Calculated properties

[MACE-MPA-0 (machine-learned potential)] ZrW5N6 (C2/m) (remark: without LO-TO splitting): highest-frequency Γ mode without LO–TO splitting = 654 1/cm
[AM05] Si2AsP, sheet, +1% biaxial strain in its plane: E_vac − E_VBM = 5.44 eV
[PW91] C40 CrSi2 (P6222): bulk modulus = 195 GPa; vs measured: bulk modulus = 172 GPa (single crystal)
[PET-OMat-S (machine-learned potential)] La2CoMnO6 (#225): average volume per atom = 11.6 Å³/atom
[GFN1-xTB (tight binding)] PbSi5Ge5C (#8) (remark: without LO-TO splitting): highest-frequency Γ mode without LO–TO splitting = 735 1/cm
[PET-OMat-S (machine-learned potential)] GeTiO4 (#216), -4.5% biaxial strain in the (001) plane: strain energy E_s = 20.76 meV/atom, average in-plane normal stress (+ tensile, − compressive) = -3.176 GPa
[GGA-PBE] LiAuTe (#70), +1.5% uniaxial strain along [010]: average volume per atom = 27.0 Å³/atom
[GGA-PBEsol] 3C-SiC (F-43m): longitudinal sound velocity v_l (polycrystalline) = 12.11 km/s, transverse elastic wave velocity in the polycrystal = 7.608 km/s, elastic Debye temperature θ_D = 1143 K; vs measured: longitudinal speed of sound = 11.2 km/s (cubic), Debye temperature = 1200 K (3C); SiC (phase not stated): transverse speed of sound = 7750 m/s (ceramic, ultrasonic pulse-echo)
[SCAN] YGaAlN3 (#8), +4.5% shear strain between [001] and [100]: calculated E_g (direct) = 2.864 eV
[GGA-PBE] Ga3AlAs4 (#6), +1.5% shear strain between [001] and [100]: reciprocal of the direction-averaged inverse hole effective mass = 0.095 m₀, strain energy E_s = 0.534 meV/atom, shear stress component = 0.478 GPa
[PET-MAD-S 1.6+D3(BJ) (machine-learned potential)] Mo2S3Te (#44), +1.6% uniaxial strain along [100]: strain energy E_s = 2.613 meV/atom, σ (uniaxial, tension positive) = 2.597 GPa
[DFT-LDA] Au8O3S (#111), +1.6% biaxial strain in the (001) plane, other dimensions held: average electron effective mass = 0.58 m₀
[HSE] Ti2N2ClBr, sheet, on the lattice of Zr2N2ClBr: calculated E_g (direct) = 2.295 eV
[PET-OMAD-S (machine-learned potential)] GeSi4C5 (#156): wavenumber of the lowest-lying optical phonon at the Brillouin zone centre (negative if imaginary) = 128.9 1/cm
[PET-MAD-S 1.6 (machine-learned potential)] In2S2Te (#139): elastic modulus C11 = 27.17 GPa, elastic modulus C12 = 97.76 GPa, elastic modulus C13 = 54.63 GPa, elastic modulus C33 = 72.04 GPa, elastic modulus C44 = -11.92 GPa
[revTPSS] Al2Cu (#139), at 9 GPa: electronic density of states near the Fermi level (within about 0.2 eV) = 0.362 states/eV per atom